Sn4SiC3 (space group Pmm2), at 1 GPa by rVV10 → volume 19.2 Å3/atom
ZrLa2MgO6 (space group P21/c), +1.5% uniaxial strain along [100] by PBEsol → volume 13.1 Å3/atom
Ge2Ga2Te5 (space group R3m), -0.75% biaxial strain in the (0001) plane by rev-vdW-DF2 → volume 27.1 Å3/atom
Sc2Se3 (space group Pnma), -1% biaxial strain in the (100) plane by r2SCAN → volume 21.1 Å3/atom
In8Te3Se3S2 (space group P3m1), +2.4% uniaxial strain along [1-100] by PBE+D3(BJ) → volume 31.2 Å3/atom
Ta3NbO10 (space group Pmm2), +4.5% uniaxial strain along [001] by PET-OMat-S (machine-learned potential) → volume 13.2 Å3/atom
Zn2SSe (space group P3m1) by PBEsol → volume 20.8 Å3/atom
Al2PtIr (space group P4/mmm), +2% biaxial strain in the (001) plane by SevenNet-0 (machine-learned potential) → volume 14.3 Å3/atom
Ru3PtPdNi (space group Pmm2), +1% biaxial strain in the (001) plane by PBE → volume 14.0 Å3/atom
cubic ZnS by PBEsol → volume 19.3 Å3/atom; vs experiment: volume 19.09 Å³/atom (diffraction)
tetragonal HfO2, -3.6% biaxial strain in the (100) plane by PBEsol → volume 10.3 Å3/atom; vs experiment: unstrained HfO2 (P21/c): volume 11.53 Å³/atom (diffraction)
CuAu-I ordered InGaAs2 by MACE-MPA-0 (machine-learned potential) → volume 26.8 Å3/atom
PdY2O4 (space group I4/mmm) by MACE-MPA-0 (machine-learned potential) → volume 13.4 Å3/atom
1T-TiSe2, at 2 GPa by LDA → volume 19.0 Å3/atom; vs experiment: TiSe2 (P-3m1) at ambient pressure: volume 21.80 Å³/atom (diffraction)
TaBiPb2O6 (space group Amm2) by r2SCAN+rVV10 → volume 16.4 Å3/atom
VMg4N4 (space group P-43m), no spin by LAK → volume 12.2 Å3/atom
WIn6O12 (space group R-3), -1.5% biaxial strain in the (0001) plane by MACE-MPA-0 (machine-learned potential) → volume 12.7 Å3/atom; vs experiment: unstrained WIn6O12 (R-3): volume 12.19 Å³/atom (diffraction)
TiSi2O6 (space group C222), at 3 GPa by PET-MAD-S 1.6 (machine-learned potential) → volume 15.2 Å3/atom
B2 PdMg by r2SCAN → volume 15.8 Å3/atom; vs experiment: volume 15.78 Å³/atom (diffraction)
Mo3WN4 (space group P3m1), -0.8% biaxial strain in the (0001) plane by PET-OMat-S (machine-learned potential) → volume 10.0 Å3/atom
MoNbAs4 (space group Cm), +1.2% uniaxial strain along [010] by PET-MAD-S 1.6 (machine-learned potential) → volume 17.9 Å3/atom
InCsCl4 (space group P42/nmc), -1.5% biaxial strain in the (001) plane by PBEsol → volume 36.8 Å3/atom
wurtzite MgO (space group P63mc) by PET-MAD-S 1.6 (machine-learned potential) → volume 11.8 Å3/atom; vs experiment: MgO (Fm-3m): volume 9.34 Å³/atom (296 K, diffraction)
TiBaS3 (space group Amm2) by MACE-MPA-0 (machine-learned potential) → volume 22.9 Å3/atom; vs experiment: TiBaS3 (P63/mmc): volume 22.92 Å³/atom (diffraction)
MoWN2 (space group Pmm2), -1.5% uniaxial strain along [100] by vdW-DF-cx → volume 10.1 Å3/atom
ZrTa3Si4 (space group Pm) by PBEsol → volume 15.5 Å3/atom
CrB-type SrSi by PBE → volume 27.8 Å3/atom; vs experiment: volume 27.64 Å³/atom (diffraction)
Ga2ScAlO6 (space group P1), +1.5% biaxial strain in the (100) plane by r2SCAN → volume 10.9 Å3/atom
HfSSe (space group C2/m), at 1.5 GPa by r2SCAN+rVV10 → volume 22.9 Å3/atom
1T-TaTe2 (space group P-3m1) by PBE+D3(BJ) → volume 25.6 Å3/atom; vs experiment: TaTe2 (C2/m): volume 26.32 Å³/atom (diffraction)
hcp Ti by revTPSS → volume 16.8 Å3/atom; vs experiment: volume 17.64 Å³/atom (diffraction)
beta-SrCN2 (space group R-3m) by PBEsol → volume 16.9 Å3/atom; vs experiment: volume 17.12 Å³/atom (293 K, diffraction)